Compound  Space group  System  Theory  Volume [Å³/atom]  lab value
zirconium iron nickel silicide (Zr2Fe2NiSi4)  Cmce, No. 64  -  PBE  13.8  -
calcium monotelluride  P63/mmc, No. 194  -  MACE-MPA-0 (machine-learned potential)  40.2  CaTe (Fm-3m): volume = 31.93 Å³/atom (diffraction)
SnSi2  P3m1  -  r2SCAN  24.5  -
AlPO4  P21  -1.5% biaxial strain in the (010) plane  LDA  13.1  unstrained AlPO4 (P3221): volume = 12.88 Å³/atom (298 K, diffraction)
tin cadmium oxide (SnCdO2)  Cm, No. 8  ε_biax = -1.5% in the (010) plane  rev-vdW-DF2  15.3  -
dimagnesium silicate  P63mc, No. 186  -  rigid-ion Morse (force field)  11.1  Mg2SiO4 (Pnma): volume = 10.37 Å³/atom (295 K, diffraction)
rock-salt lanthanum monophosphide  Fm-3m, No. 225  ε_biax = -3% in the (001) plane  PBE+D3(BJ)  25.6  unstrained LaP (Fm-3m): volume = 27.34 Å³/atom (diffraction)
molybdenum rhenium sulfide (MoReS4)  Pm, No. 6  -  PBE+D3(BJ)  17.0  -
Sn2SSe  Pmm2  -  SevenNet-0 (machine-learned potential)  27.0  -
CHf2N3Ti2  Cm, No. 8  -  r2SCAN  10.8  -
CdHgSeTe  P3m1, No. 156  uniaxial [0001] strain of -1%  r2SCAN  32.1  -
RhO2  P42/mnm  -  PBEsol  10.3  -